According to DFT-r2SCAN, CaFeIrSi2 (I-4m2) (no spin) has a formation energy of -0.65 eV/atom.
At the DFT-r2SCAN level, HgTiTe2 (P63/mmc) shows a magnetic moment of 0.00 μB/atom.
At the r²SCAN, with faces that a learned potential relaxed and DFT didn't level, CuSbF6 (R-3) shows a formation energy of a 5 nm particle, from slabs that a learned potential relaxed and DFT didn't of -2.162 eV per atom.
At the DFT-r2SCAN level, MoNiSi (Pnma) shows a magnetic moment of 0.00 μB/atom.
According to DFT-HSE06, RbCl (Pm-3m) has a theoretical band gap of 6.50 eV. In the lab, RbCl (rock salt, Fm-3m) shows a band gap of 8.5 eV (mostly low-temperature values).
At the DFT-r2SCAN level, WPd2Pt2 intermetallic (R-3m, No. 166) shows a density of 17.11 g/cm³, an energy above competing phases of 116 meV/atom, a cohesive energy of 5.62 eV/atom and a states at Fermi level of 1.06 per eV per atom.
At the DFT-PBE level, the (111) surface of L12 LaPd3 (Pm-3m) shows a surface energy of 1.09 J/m2.
At the DFT-r2SCAN level, the strontium indium phosphide Sr3InP3 (Pnma, No. 62) shows a volume of 27.8 Å³/atom. In the lab, it shows a volume of 27.47 Å³/atom (diffraction).